MGGAC gives Ir21B6Sn2 [Fm-3m] a density of states within about 0.4 eV of the Fermi level of 0.616 states/eV per atom.

r²SCAN gives cubic Cu6ZnO8 [Fm-3m] (uniaxial [111] strain of -0.5%) a lattice constant a of 9.021 Å, a density of 5.200 g/cm³, a mean distance to the nearest neighbour of 1.902 Å, a shortest distance from Cu to its first shell of neighbours of 1.880 Å, a longest distance from Cu to its first shell of neighbours of 1.887 Å and a mean transverse strain of 0.202 %.

PET-OMat-S (machine-learned potential) gives tetragonal Nb3Cu [P4/nmm] an elastic constant C44 of 11.76 GPa, a Poisson's ratio (Hill average) of 0.427, a longitudinal speed of sound in a polycrystal of 4.798 km/s, a transverse speed of sound in a polycrystal of 1.707 km/s and an elastic Debye temperature of 225.1 K.

HSE gives K2NiF4-type La2NiO4 (uniaxial [001] strain of +3%) (remark: not the ground state) a net magnetic moment of 0.29 μB per atom.

PET-MAD-S 1.6 (machine-learned potential) gives Mg3HgZnS5 [R3m] a volume of 22.7 Å³ per atom.

PET-OMat-S (machine-learned potential) gives orthorhombic TiGe [Cmmm] a volume of 16.2 Å³ per atom.

r2SCAN+rVV10 gives NiPtAl12 [P-1] a density of states within about 0.4 eV of the Fermi level of 0.339 states/eV per atom.

HSE gives Sr2RuZnO6 [I4/m] (remark: doubtful) a calculated band gap of 0.72 eV.

LDA predicts that Fe3CoPdMn [P3m1] has a volume of 11.2 Å³ per atom.

MACE-MPA-0 (machine-learned potential) gives orthorhombic MnCo2Ni4Pt [Fmm2] a formation energy of -0.06 eV per atom.

PBEsol+DMFT predicts that monoclinic FeNO4 [C2] has a largest lasting moment of a d shell in the paramagnet of 4.704 μB and a largest instantaneous moment of a d shell of 4.732 μB.

HSE predicts that LiBaBiICl5 [P1] has a calculated band gap of 4.33 eV.

r²SCAN gives monoclinic Ag2HgSnSTe3 [Cm] ((010) plane strained biaxially by +0.8%) an energy relative to the unstrained cell of 0.753 meV/atom and a mean in-plane stress, positive in tension of 0.498 GPa.

GGA-PBEsol gives AgZnSeH [R-3m] a hole mass (harmonic mean over directions) of 0.370 m_e.

r²SCAN gives NbGeC2 [P3m1] (-2% biaxial strain in the (0001) plane) a strain normal to the (0001) plane of 1.158 %.

r²SCAN predicts that rhombohedral Zr4CuZnGa2 [R-3m] has a formation energy of -0.40 eV per atom.

r²SCAN predicts that rhombohedral KLiNb2S6 [R3] has a hole mass (harmonic mean over directions) of 0.806 m_e.

r²SCAN gives PbMgSn2Te4 [Cmmm] a shear modulus (Hill average) of 26.24 GPa, a Young's modulus (Hill average) of 65.88 GPa, a Poisson's ratio (Hill average) of 0.255, a longitudinal speed of sound in a polycrystal of 3.514 km/s, a transverse speed of sound in a polycrystal of 2.015 km/s and an elastic Debye temperature of 211.1 K.

LDA (VWN) gives tetragonal Co4Pt3 [I4/mmm] a density of states within about 0.2 eV of the Fermi level of 1.039 states/eV per atom, a spin polarisation near the Fermi level of -50.09 % and a largest spin moment on one atom of 1.820 μB.

GGA-PBEsol predicts that Tl3ErV2O8 [P-3m1] has a bulk modulus of 54 GPa.

HSE predicts that tetragonal VCr7 [I4/mmm] (at 2 GPa) has a calculated band gap of 0.00 eV.

rSCAN predicts that tetragonal Co5Ru4 [I4/mmm] (remark: doubtful: it includes the strain energy of another functional's geometry) has a formation energy of 0.19 eV per atom.

GGA-PBEsol predicts that tetragonal VBPO [P4/nmm] has a reflectance at 589 nm of 46.82 %, a refractive index at 589 nm of 2.991, an extinction coefficient at 589 nm of 2.563, a refractive index at 193 nm of 1.597 and an extinction coefficient at 193 nm of 2.048.

r2SCAN+rVV10 predicts that trigonal Ru3CuAl2 [P3m1] has a density of states within about 0.2 eV of the Fermi level of 0.843 states/eV per atom.

PET-OMat-S+D3(BJ) (machine-learned potential) gives monoclinic C10H12N2 [P21/c] (at 1.5 GPa) a volume of 8.1 Å³ per atom. Experiment gives C10H12N2 (P21/c) at ambient pressure a volume of 9.28 Å³/atom (298 K, diffraction).

r²SCAN predicts that tetragonal PtNi4Al5 [P4/m] has a volume of 12.3 Å³ per atom.

r²SCAN gives hexagonal RbScTe2 [P63/mmc] a volume of 34.4 Å³ per atom.

SevenNet-0 (machine-learned potential) gives InCuO [P21/m] (remark: doubtful: it relaxed to a cell whose proportions differ from the given one's by over 8%) a bulk modulus of 44 GPa.

rev-vdW-DF2 gives rhombohedral Hg2Ga2S3Se [R3m] a formation energy of -0.24 eV per atom.

r²SCAN predicts that rhombohedral SnPb12Si [R3m] has a density of states within about 0.4 eV of the Fermi level of 0.269 states/eV per atom.

PET-OMat-S (machine-learned potential) predicts that orthorhombic MgIrSn2 [Cmcm] (uniaxial [001] strain of -1.5%) has an energy relative to the unstrained cell of 1.407 meV/atom and a uniaxial stress, positive in tension of -1.403 GPa.

HSE predicts that orthorhombic AuAlO2 [Pna21] has a volume of 13.9 Å³ per atom.